* CoDy₂O₆Ru (P2₁/c, No. 14): DFT (r2SCAN) (remark: 4f moments left out) largest atomic magnetic moment 2.49 Bohr magnetons, volume magnetization μ_0M 0.00 T, FM stabilisation energy against the most favourable competing order -31 meV per magnetic atom
* bracewellite (chromium oxyhydroxide): DFT (r2SCAN) total magnetic moment per atom 0.00 μB per atom
* AsHf₃ (C2/c, No. 15): DFT (r2SCAN) V/N 19.9 Å3/atom; vs lab value: volume 19.83 Å³/atom (diffraction)
* CIY₂ (P3̄m1, No. 164): r²SCAN+rVV10 V/N 25.4 Å3/atom
* CsNSn (F4̄3m, No. 216): vdW-DF3-opt2 density 5.26 g/cm^3, E_hull (compound itself excluded from the hull) 249 meV per atom
* sodium scandium tetrafluoride (P1, No. 1): DFT (r2SCAN) density 3.77 g/cm^3, E_coh 5.25 eV atom⁻¹
* Mn₂SbTe (Pnma, No. 62): DFT (r2SCAN) total magnetic moment per atom 0.00 μB per atom
* Cu₃KSe₃ (Fmmm, No. 69): r²SCAN+rVV10 E_form -0.50 eV atom⁻¹